Ru4NiPdAl4 intermetallic (space group Amm2), -0.5% uniaxial strain along [001] by r2SCAN -> volume 13.3 Å³ per atom
VFe2Cu intermetallic (space group I-4m2), on the lattice of VCuPd2 by vdW-DF-cx (remark: doubtful) -> net magnetic moment 0.73 μB per atom
BaCdOPo (space group P63mc), +2.25% biaxial strain in the (10-10) plane, other dimensions held by DD-RSH-CAM (remark: doubtful: the k-mesh, or the interpolation on it, may be too coarse) -> calculated band gap 1.37 eV
Ti3AuRh2 intermetallic (space group P4/mmm) by HISS (remark: doubtful) -> volume 15.6 Å³ per atom
SrPtZnAl2 intermetallic (space group I4mm) by r2SCAN -> lowest optical phonon at the zone centre (negative if imaginary) 93.11 cm⁻¹
Hg7S3Te4 (space group Imm2) by MACE-MPA-0 (machine-learned potential) -> formation energy -0.14 eV per atom
La2AgIn3 intermetallic (space group P3m1) by WC -> density of states within about 0.2 eV of the Fermi level 0.257 states/eV per atom
PrSeF (space group P4/nmm) by PBEsol (remark: without LO-TO splitting) -> highest zone-center phonon frequency 277 cm⁻¹
Ba4Pt intermetallic (space group Pm-3m) by LDA -> calculated band gap 0.00 eV
Co3Si (cobalt silicide) (space group Pm-3m), +1.5% biaxial strain in the (111) plane by SevenNet-l3i5 (machine-learned potential) -> volume 10.8 Å³ per atom
PtAg3 intermetallic (space group Pm-3m), +2% biaxial strain in the (111) plane by PET-OMAD-S (machine-learned potential) -> volume 16.4 Å³ per atom
GeSb2Se2Te2 (space group R-3m), -1% biaxial strain in the (10-10) plane by PET-OMat-S (machine-learned potential) -> volume 27.2 Å³ per atom
platinum pernitride (PtN2) (space group Pa-3) by PBEsol (remark: without LO-TO splitting) -> highest zone-center phonon frequency 914 cm⁻¹ [lab value: highest zone-centre phonon = 891 cm⁻¹ (Raman)]
magnesium orthosilicate (Mg2SiO4) (space group Fd-3m) by optPBE-vdW -> volume 9.6 Å³ per atom [lab value: volume = 9.36 Å³/atom (diffraction)]
Sc2SbS (space group R3m) by LDA -> volume 20.4 Å³ per atom
L12 Mn3Ge (space group Pm-3m), +1% biaxial strain in the (001) plane by HSE06 (remark: doubtful) -> energy relative to the unstrained cell 1.287 meV/atom, mean in-plane stress, positive in tension 1.166 GPa
BiSb3Te6 (space group Pm) by rVV10 -> bulk modulus 34 GPa [lab value: Bi0.5Sb1.5Te3 (alloy, R-3m): bulk modulus = 43.7 GPa (initial sample before powdering, 4 mass% excess Te, ultrasonic)]
wurtzite cadmium selenide (space group P6_3mc) by B3PW91 -> calculated smallest direct gap 1.661 eV [lab value: band gap = 1.74 eV (300 K)]
Bi2Se2ICl (space group Cm) by rVV10 -> formation energy -0.67 eV per atom
VPt3Zn2 intermetallic (space group P4/mmm) by HSEsol -> elastic constant C33 307.6 GPa, elastic constant C44 108.1 GPa, Poisson's ratio (Hill average) 0.313, longitudinal speed of sound in a polycrystal 4.825 km/s, transverse speed of sound in a polycrystal 2.518 km/s, elastic Debye temperature 349.9 K
InAgAt4 (space group I-4) by r2SCAN (remark: without LO-TO splitting) -> highest zone-center phonon frequency 152 cm⁻¹
SrCaBi2O6 (space group R3) by AM05 -> hole mass (harmonic mean over directions) 2.556 m_e
iron monosilicide (FeSi) (space group Pm-3m) by r2SCAN -> volume 10.1 Å³ per atom
CuGePSe (space group R3m) by PET-OMat-S (machine-learned potential) -> volume 21.0 Å³ per atom
Sc4Te7Se (space group Cm) by HSE06 -> formation energy -1.17 eV per atom
SrRh2As2 (space group P3221), on the lattice of SrRh2P2 by HLE17 -> calculated band gap 0.00 eV
AgAuAl2S4 (silver gold aluminum sulfide) (space group I-4) by LDA -> highest zone-centre vibration of the computed cell 448.7 cm⁻¹, hole mass (harmonic mean over directions) 0.601 m_e
RuCuBi2O6 (ruthenium copper bismuth oxide) (space group R3), at 2 GPa by PBEsol+DMFT (remark: not the ground state) -> largest lasting moment of a d shell in the paramagnet 1.589 μB, largest instantaneous moment of a d shell 1.976 μB
HfRb2Br4I2 (space group C2/m) by r2SCAN (remark: without LO-TO splitting) -> highest zone-center phonon frequency 196 cm⁻¹
NbVAu2 intermetallic (space group P4/mmm), +1.5% biaxial strain in the (110) plane, other dimensions held by rSCAN -> calculated band gap 0.00 eV
delta-SnAu by HSE06 (remark: without LO-TO splitting) -> highest zone-center phonon frequency 158 cm⁻¹
PbCaSSe (space group R3m) by PBEsol -> elastic Debye temperature 264.0 K